Simulation summary

r2SCAN meta-GGA predicts that CaNiSn$_3$ (I4mm) has a B$_0$ of 67 GPa.
r2SCAN meta-GGA predicts that CaAu$_2$ZnAl$_2$ (P$\bar{3}$m1) has a B$_0$ of 78 GPa.
r2SCAN meta-GGA gives Ca5Ga4 (C2/m) a B$_0$ of 36 GPa.
r²SCAN+rVV10 predicts that Sb8S3 (R-3m) has a B$_0$ of 38 GPa.
r2SCAN meta-GGA predicts that HfRuAl$_5$ (P4/mmm) has a B$_0$ of 125 GPa.
r2SCAN meta-GGA predicts that ErCdGa (P-62m) has a B$_0$ of 78 GPa.
r²SCAN+rVV10 predicts that CuV$_2$F$_{12}$ (P$\bar{1}$) has a B$_0$ of 26 GPa.
r2SCAN meta-GGA predicts that Mo$_2$Mn$_3$Si (R$\bar{3}$m) has a B$_0$ of 171 GPa.
r2SCAN meta-GGA gives Sc$_5$CoGa$_4$ (P4/mmm) a B$_0$ of 87 GPa.
r²SCAN+rVV10 predicts that SnS2 (R-3m) has a B$_0$ of 36 GPa. In the lab, SnS2 (P-3m1) shows a bulk modulus of 27.9 GPa.
r2SCAN meta-GGA gives Ba2Mg3Ga2 (C2/m) a B$_0$ of 29 GPa.
r²SCAN+U predicts that VO2(B) (C2/m) has a B$_0$ of 178 GPa. Measurements on VO2 (C2/m) find a bulk modulus of 129.1 GPa (nanostructure, X-ray diffraction in a diamond anvil cell).
r2SCAN meta-GGA predicts that MnNi$_2$Zn$_2$ (C2/m) has a B$_0$ of 146 GPa.
r2SCAN meta-GGA predicts that Li2SnS3 (C2/c) has a B$_0$ of 46 GPa.
r2SCAN meta-GGA predicts that Ni2TiAl (Fm-3m) has a B$_0$ of 181 GPa.
r2SCAN meta-GGA predicts that Sc$_3$PtO (Cmcm) has a B$_0$ of 128 GPa.
r2SCAN meta-GGA predicts that Ba$_2$AgAu$_3$Ga$_4$ (P$\bar{4}$m2) has a B$_0$ of 67 GPa.
r2SCAN meta-GGA gives NdAg2In (Fm-3m) a B$_0$ of 79 GPa.
r2SCAN meta-GGA gives Heusler Ni$_2$NbGa a B$_0$ of 203 GPa.
r²SCAN+rVV10 gives SbSe2 (C2/m) a B$_0$ of 29 GPa.
r²SCAN+rVV10 predicts that La$_3$SnN (Pm$\bar{3}$m) has a B$_0$ of 77 GPa.
r2SCAN meta-GGA gives La$_3$Sn$_2$O (Pnma) a B$_0$ of 52 GPa.
r2SCAN meta-GGA predicts that LiGaCl3 (Pnma) has a B$_0$ of 21 GPa.
r2SCAN meta-GGA gives ZrAu$_4$Al$_3$ (R$\bar{3}$m) a B$_0$ of 138 GPa.